compound, symmetry, system, theory, remark, result, measured
Ti-Cu-Ag compound Ti₃Cu₂Ag, Pmmn, -, AM05, -, calculated electronic band gap 0.00 eV, -
NaScSe₂O₆, Pnma, +4.5% shear strain between [010] and [100], r²SCAN, doubtful: two programs disagree under PBEsol, electron effective mass 3.02 m_0, -
Ni-Au-Ag-In compound Ni₅Au₇AgIn₃, Amm2, -, MACE-MPA-0 (machine-learned potential), -, lowest optical phonon frequency at Γ (imaginary shown as negative) 26.73 1/cm, -
ZnCu, P4mm, on the lattice of MgCu, r²SCAN, doubtful, DOS within ~0.2 eV of EF 0.283 states/eV per atom, -
CGSe, P4/mmm, -, r²SCAN, -, mean atomic volume 18.3 Å³ per atom, "CuGaSe2 (I-42d): volume 21.76 Å³/atom (293 K, diffraction)"
Pb3Zr2TiO9, Amm2, -0.5% biaxial strain in the (001) plane, PBE, -, length of lattice vector a 4.072 angstrom; unit-cell parameter b 5.790 angstrom; cell length c 18.01 angstrom; mass per unit volume 7.790 g/cm^3; average nearest-neighbor distance 2.062 angstrom; shortest Zr nearest-neighbour distance 1.993 angstrom, -
Li2S, Fm-3m, -, PBE+D3(BJ), -, mean atomic volume 14.4 Å³ per atom, volume 15.62 Å³/atom (diffraction)
Mn5S4Se, R3m, -, PBEsol, -, formation enthalpy -0.32 eV/atom, -
Cd3PbSe4, Pm-3m, -, PET-OMat-S (machine-learned potential), -, formation enthalpy -0.47 eV/atom, -
HgSnCO, R3m, +5.4% shear strain between [1-100] and [0001], WC, without LO-TO splitting, highest Γ-point phonon frequency 614 1/cm, -
tantalum niobium tungsten sulfide TaNbW₂S₈, P1, -, r2SCAN+D3(BJ), "doubtful: the average over energy may be far from the value at the Fermi level itself, and can even change the other way", DOS within ~0.4 eV of EF 0.373 states/eV per atom, -
LaYAl2O6, R32, -, r²SCAN, -, formation enthalpy -3.60 eV/atom, -
C14 HfFe₂, -, on the lattice of TiFe2, LDA, -, DOS within ~0.4 eV of EF 1.331 states/eV per atom; spin polarisation near the Fermi level -10.40 %; maximum local spin moment 0.730 μ_B, -
ordered Cd₀.₆₂₅Zn₀.₃₇₅Se, Cm, -, HSE06@PBE, -, calculated lowest direct bandgap 1.402 eV, -
Mg₂AsCl, P3m1, -1.2% biaxial strain in the (0001) plane, HSE06@PBE, -, calculated lowest direct bandgap 1.909 eV, -
CdTeMoO₆, P4̄2₁m, "+2% biaxial strain in the (001) plane, other dimensions held", optB88-vdW, -, calculated lowest direct bandgap 3.282 eV, "unstrained CdTeMoO6 (tetragonal, P-421m): band gap 3.59 eV"
RuNiCu2, Cm, -2% biaxial strain in the (100) plane, PET-OMat-S (machine-learned potential), -, E_strained − E_unstrained 11.64 meV/atom; mean in-plane normal stress in the tension-positive convention -7.958 GPa, -
cubic barium zirconium oxide, -, +1.6% biaxial strain in the (110) plane, PBE, without LO-TO splitting, highest Γ-point phonon frequency 469 1/cm, "unstrained BaZrO3 (cubic perovskite, Pm-3m): highest zone-centre phonon 516 cm⁻¹ (single crystal, infrared reflectivity with Kramers-Kronig analysis)"
hafnium titanium tantalum silicide HfTiTa₂Si₈, Pm, -2.4% biaxial strain in the (001) plane, r²SCAN, -, DOS within ~0.4 eV of EF 0.373 states/eV per atom; E_strained − E_unstrained 19.78 meV/atom; mean in-plane normal stress in the tension-positive convention -9.137 GPa, -
Al8P3As5, R3m, -, PET-MAD-S 1.6+D3(BJ) (machine-learned potential), -, lowest optical phonon frequency at Γ (imaginary shown as negative) 39.98 1/cm, -
ordered Ba₀.₈Sr₀.₂O, I4/mmm, -, HSE06, -, calculated lowest direct bandgap 3.525 eV, -
Hf₄SO₇, P1, -2% uniaxial strain along [010], SevenNet-l3i5 (machine-learned potential), -, mean atomic volume 12.1 Å³ per atom, -
strontium ruthenium arsenide SrRu₂As₂, I4/mmm, -, PBE, -, product of resistivity and electron mean free path along the c direction 21.98 10⁻¹⁶ Ω m², -
Hf3ZrO8, Pmm2, +2.25% biaxial strain in the (100) plane, PBEsol, -, longest Zr bond length in the first coordination shell 2.088 angstrom; ε⊥ (normal to the (100) plane) -1.706 %, -
ordered Cd₀.₅Hg₀.₅Te, P3m1, "-3% uniaxial strain along [11-20], other dimensions held", mBJ, -, calculated electronic band gap 0.61 eV, -
PbTiO3, R3m, -2% uniaxial strain along [0001], PBE, -, mean atomic volume 12.7 Å³ per atom, "unstrained PbTiO3 (P4mm): volume 12.66 Å³/atom (90 K, diffraction)"
CeRu4P12, Im-3, at 2 GPa, PBE, doubtful: the gap is so narrow that the bands may be crossed or inverted, calculated lowest direct bandgap 0.716 eV, "CeRu4P12 (filled skutterudite, Im-3) at ambient pressure: band gap 0.09 eV (resistivity)"
Ti-Mo-Fe compound Ti₂MoFe, P2/m, -, r²SCAN, doubtful, DOS within ~0.2 eV of EF 0.973 states/eV per atom; average vF 3.185 10⁵ m/s; spin polarisation near the Fermi level -2.00 %; maximum local spin moment 2.071 μ_B, -
Ta₄C₃Si, P6₃/mmc, -, PBEsol, -, incompressibility 282 GPa, -
niobium vanadium nitride NbVN₂, P6̄, +3% biaxial strain in the (0001) plane, PBE, -, DOS within ~0.4 eV of EF 0.216 states/eV per atom, -
CdZnSSe, Pmm2, -, LDA (VWN), -, calculated electronic band gap 0.77 eV, "Cd0.5Zn0.5S0.5Se0.5 (wurtzite, P63mc): band gap 2.45 eV (film, 300 K, optical transmission)"
ordered InP₀.₅As₀.₅, Ima2, -, PBE+rVV10L, doubtful: it includes the strain energy of another functional's geometry, formation enthalpy -0.19 eV/atom, -